At the r2SCAN meta-GGA level, Cd2Pb2SnS5 (No. 160) (on the lattice of Mg2Pb2SnS5) (remark: without LO-TO splitting) shows a top zone-centre optical mode of 269 cm⁻¹.

At the r²SCAN+D3(BJ) level, TiSiC2 (No. 160) (remark: doubtful) shows a hole effective mass (harmonic mean over directions) of 0.780 m_e.

At the PET-OMat-S (machine-learned potential) level, SrMoF6 (No. 149) shows a min. optical phonon freq. at Γ (imag. as negative) of 57.84 cm⁻¹.

At the DFT-LDA level, ordered In0.4Ga0.6Sb0.4As0.6 (No. 44) (remark: doubtful: it includes the strain energy of another functional's geometry) shows a formation energy from the elements of -0.15 eV/atom.

At the HISS+SOC level, AuCuSb2 (No. 38) shows an electronic density of states near the Fermi level (within about 0.2 eV) of 0.255 states/eV per atom and a mean Fermi speed of 8.614 10⁵ m/s.

According to MACE-MPA-0 (machine-learned potential), ordered Hf0.5Ti0.5Nb3 (No. 65) has a bulk modulus K of 134 GPa.

According to DFT (PBEsol), AgCu2AsS4 (No. 31) has a length of lattice vector a of 7.619 angstrom, a lattice parameter b of 6.404 angstrom, a lattice parameter c of 6.209 angstrom, a calculated density of 4.803 g/cm³ and a ⟨dNN⟩ of 2.274 angstrom.

According to PBEsol+SOC, Fe3Ge (No. 225) (+1.2% uniaxial strain along [111]) has a magnetic moment per atom of 1.43 μB per atom. As measured, unstrained Fe3Ge (Fm-3m) has a saturation moment per atom of 1.323 μB (saturation magnetisation).

At the PET-OMat-S (machine-learned potential) level, Ba2AlTaO6 (No. 225) shows a V/N of 13.1 A^3/atom.

At the r2SCAN meta-GGA level, ordered CuBS1.5Se0.5 (No. 5) (-2% biaxial strain in the (001) plane) shows a computed band gap of 1.73 eV.

At the MACE-MPA-0 (machine-learned potential) level, PtCu2Al (F-43m) (remark: without LO-TO splitting) shows a top zone-centre optical mode of 260 cm⁻¹.

At the DFT (PBEsol) level, CGe8Si3 (No. 156) shows an elastic Debye temperature θD of 388.1 K.